First-principles data

| compound | space group | system | method | atomic volume [Å3/atom] | experiment |
|---|---|---|---|---|---|
| C2N2S3 | Pnma | - | rVV10 | 19 | volume = 20.20 Å³/atom (diffraction) |
| Sc5Pt4Sn | P4/mmm | +1.6% uniaxial strain along [100] | MACE-MPA-0 (machine-learned potential) | 19 | - |
| cesium yttrium scandium selenide (Cs2YScSe4) | P-3m1 | +3.6% biaxial strain in the (11-20) plane | PET-MAD-S 1.6 (machine-learned potential) | 33 | - |
| rhodium rhenium arsenide (Rh3ReAs4) | Pm | - | MS-PBEl | 15 | - |
| Cd7ZnSeTe7 | R3m | - | MACE-MPA-0 (machine-learned potential) | 35 | - |
| Mn4Co3Pd | P4/mmm | - | PET-OMat-S (machine-learned potential) | 13 | - |
| boron subphosphide | R-3m | - | PET-OMAD-S (machine-learned potential) | 9 | - |
| vanadium | Pm-3n | - | r²SCAN | 14 | V (Im-3m): volume = 13.83 Å³/atom (diffraction) |
| GeBi2Te4 | R-3m | -3.6% uniaxial strain along [11-20] | r2SCAN+rVV10 | 32 | unstrained GeBi2Te4 (R-3m): volume = 29.61 Å³/atom (diffraction) |
| silver cadmium aluminum selenide (AgCd2AlSe4) | Cm | -3% uniaxial strain along [100] | r²SCAN | 27 | - |
| Zr3Ni2Cu intermetallic | Cmmm | - | r²SCAN | 17 | - |
| Ni3In4Sn | P4mm | +2.25% uniaxial strain along [110] | SevenNet-0 (machine-learned potential) | 19 | - |
| hafnium tantalum aluminum carbide (HfTa2AlC4) | P1 | P1 order with 58% unlike pairs | PBEsol | 11 | - |
| Ni6GaAl5 intermetallic | Cmmm | - | PBEsol | 12 | - |
| dimanganese nitride | Pnnm | +1% biaxial strain in the (001) plane | PET-OMat-S (machine-learned potential) | 10 | - |
| scandium germanide (Sc5Ge3) | P6_3/mcm | -3% biaxial strain in the (0001) plane | r2SCAN+SOC | 19 | - |